Calculated properties

formula, symmetry, functional, calculated bandgap including spin-orbit coupling [eV], experiment
silver gallium sulfide, I-42d, HSE06, 2.28, band gap 2.67 eV
CdGeAs2, I-42d, dielectric-dependent hybrid r2SCAN, 0.48, band gap 0.57 eV